RhCoAs (space group Pnma), under uniaxial strain of +3.6% in the [010] direction, other dimensions fixed
functional: PBE
calculated band gap: 0.0 eV

zinc-blende InP (space group F-43m), -2.25% uniaxial strain along [110]
functional: r²SCAN
volume: 25 Å³ per atom
lab value: unstrained InP (F-43m): volume 25.03 Å³/atom (diffraction)

vacancy-ordered double perovskite cesium tin(IV) bromide
functional: PBEsol
shear modulus (Hill average): 6.14 GPa
Young's modulus (Hill average): 15.54 GPa
elastic constant C11: 16.89 GPa
elastic constant C12: 8.14 GPa
elastic constant C44: 7.71 GPa

HfNi2Si2 (space group I4/mmm), uniaxial [001] strain of +2%
functional: PBEsol
mean transverse strain: -0.763 %

SrCa3Zn2P4 (space group Amm2)
functional: PET-MAD-S 1.6 (machine-learned potential)
lowest optical phonon at the zone centre (negative if imaginary): 64.95 cm⁻¹

AuCuIn2O4 (space group C2/m), uniaxial [100] strain of -1.6%
functional: PBEsol
remark: doubtful: the gap is so narrow that the bands may be inverted
hole mass (harmonic mean over directions): 1.088 m_e

InGaO3 (space group R3c), biaxial ε∥ = +3%, (0001) plane
functional: GLLB-SC
calculated smallest direct gap: 3.266 eV
lab value: unstrained InGaO3 (β-Ga2O3 type, C2/m): band gap 3.3 eV (approximate)

copper (space group Fm-3m)
functional: MACE-MPA-0 (machine-learned potential)
longitudinal speed of sound in a polycrystal: 4.681 km/s
transverse speed of sound in a polycrystal: 2.286 km/s
elastic Debye temperature: 333.5 K
lab value: longitudinal speed of sound 4.76 km/s (293 K, ultrasonic), transverse speed of sound 2.27 km/s (298 K), Debye temperature 310 K (fcc, 298 K)

LaLuO3 (space group P3m1), -1.6% uniaxial strain along [0001]
functional: PBE
remark: doubtful
mean distance to the nearest neighbour: 2.275 Å
shortest distance from O to its first shell of neighbours: 2.129 Å

PbZnSeTe (space group Pmm2)
functional: BLYP+D3
remark: without LO-TO splitting
highest zone-center phonon frequency: 204 cm⁻¹

TiCr3O6 (space group R3), under uniaxial strain of +2% in the [1-100] direction, other dimensions fixed
functional: PBEsol
net magnetic moment: 0.2 μB per atom

Sn3SeTe2 (space group P-3m1), pressure: 1 GPa
functional: HSE06
calculated band gap: 0.0 eV

cubic perovskite rubidium lead tribromide
functional: PBEsol
calculated band gap: 1.4 eV

Ag2SnHfO4 (space group Cm)
functional: vdW-DF-cx
formation energy: -1.7 eV per atom

rocksalt silver(I) chloride
functional: SevenNet-0 (machine-learned potential)
volume: 22 Å³ per atom
lab value: volume 21.33 Å³/atom (diffraction)

ZnSeO4 (space group F-43m)
functional: PBE
calculated band gap: 0.0 eV

FeB-type HfSi (space group Pnma)
functional: PBE
remark: doubtful: it includes the strain energy of another functional's geometry
formation energy: -0.8 eV per atom
lab value: formation enthalpy -142 kJ/mol (298 K)

ordered SrTe0.75Se0.25 (space group Pm-3m), keeping the Ca4Te3Se lattice
functional: PBEsol
shear modulus (Hill average): 30.27 GPa
Young's modulus (Hill average): 79.03 GPa
elastic constant C11: 169.7 GPa
elastic constant C12: 16.60 GPa
elastic constant C44: 14.38 GPa

Ru3Al (space group Fm-3m)
functional: MACE-MPA-0 (machine-learned potential)
lowest optical phonon at the zone centre (negative if imaginary): 73.33 cm⁻¹

CrMoN2 (space group Pmm2), biaxial ε∥ = -1%, (001) plane
functional: PBE
volume: 9 Å³ per atom

PdNiGeSi (space group Pm), [100]–[010] shear strain: +1.8%
functional: LDA
mean distance to the nearest neighbour: 2.336 Å
shortest distance from Ge to its first shell of neighbours: 2.355 Å
longest distance from Ge to its first shell of neighbours: 2.805 Å

Ga2AlAs3 (space group Imm2), biaxial ε∥ = -2%, (001) plane
functional: GFN1-xTB (tight binding)
volume: 23 Å³ per atom

B1 zirconium monocarbide
functional: MACE-MPA-0 (machine-learned potential)
shear modulus (Hill average): 187.8 GPa
Young's modulus (Hill average): 459.7 GPa
elastic constant C11: 528.4 GPa
elastic constant C12: 151.7 GPa
elastic constant C44: 187.5 GPa
lab value: shear modulus 172 GPa (single crystal, 298 K), Young's modulus 410 GPa (cubic), C11 472 GPa (cubic, single crystal, 298 K), C12 100 GPa (rock salt (B1)), C44 159.3 GPa (rock salt, single crystal)

AgAuCo2In8 (space group P422)
functional: PET-OMat-S (machine-learned potential)
elastic constant C44: 11.33 GPa
Poisson's ratio (Hill average): 0.389
longitudinal speed of sound in a polycrystal: 3.093 km/s
transverse speed of sound in a polycrystal: 1.317 km/s
elastic Debye temperature: 161.1 K